First-principles data

Crystal & Symmetry & System & expt. & Method & Remark & Result \\
\hline
Zr2Mo3Ir & R-3m, #166 & - & - & SevenNet-l3i5 (machine-learned potential) & - & lowest optical phonon frequency at Γ (imaginary shown as negative) 63.63 cm^-1 \\
zincblende mercury selenide & - & uniaxial strain ε = -1.5% along [111] & unstrained HgSe (F-43m): volume = 28.07 Å³/atom (diffraction) & Stillinger-Weber (force field) & - & cell volume per atom 28.0 Å³/atom \\
RbKPdBr4 & Pmmm & at 6 GPa & - & DFT-PBEsol & - & cell volume per atom 26.9 Å³/atom \\
KAuCl2 & R-3m & - & - & PET-OMat-S (machine-learned potential) & - & lowest optical phonon frequency at Γ (imaginary shown as negative) 73.54 cm^-1 \\
NbTiZnIn & P4mm, #99 & - & - & DFT-PBEsol & doubtful & Drude ħω_p (c-axis component) 2.226 eV \\
BaRh2Sn & R-3m, #166 & - & - & r²SCAN+rVV10 & - & electronic DOS in a window of about ±0.2 eV centered on the Fermi energy 0.676 states/eV per atom; average Fermi velocity 4.148 10⁵ m/s \\
Ca2MgNAs & P4/mmm, #123 & - & - & DFT (LDA) & without LO-TO splitting & ω_max(Γ) 571 cm^-1 \\
TiNi2P2 & P-3m1, #164 & - & - & DFT-r2SCAN & - & phonon-limited basal-plane resistivity at 300 K 23.19 uOhm cm; 300 K lattice-scattering resistivity along c 19.04 uOhm cm; electron-phonon coupling strength λ 0.534; electronic MFP λe (T = 300 K) 3.865 nm \\
CdZn5S6 & R3m & - & - & DFT-r2SCAN & - & E_f -0.95 eV/atom \\
CsCdTlF4 & I4mm & - & - & LDA (VWN) & - & calculated lowest direct band-gap energy E_dir 4.201 eV \\
TaRuNiCu & Pmmm, #47 & - & - & DFT-HSE06 & - & cell volume per atom 13.2 Å³/atom \\
strontium plumbate (SrPbO3) & R-3, #148 & - & - & DFT-HSE06 & - & effective mass of electrons 0.38 m_0 \\
ScAgSe2 & P-42_1m, #113 & - & - & vdW-DF-C09 & - & effective mass of electrons 0.93 m_0 \\
W2MoPt & P4/mmm & - & - & PBEsol+DMFT & - & largest paramagnetic-state d-shell local moment at long times 0.107 Bohr magnetons; instantaneous d-shell moment (maximum over sites) 1.737 Bohr magnetons; quasiparticle mass enhancement 1/Z 1.036 \\
Cd6STe5 & C222 & - & - & DFT-PBEsol & - & B0 44 GPa \\
SrLi2GeS2Se2 & C2, #5 & +2% biaxial strain parallel to (001), zero out-of-plane strain & - & DFT-r2SCAN & - & mean distance to the closest neighbouring atom 2.450 Å; minimum first-shell coordination distance d_min of Sr 3.186 Å; longest Sr bond length in the first coordination shell 3.354 Å \\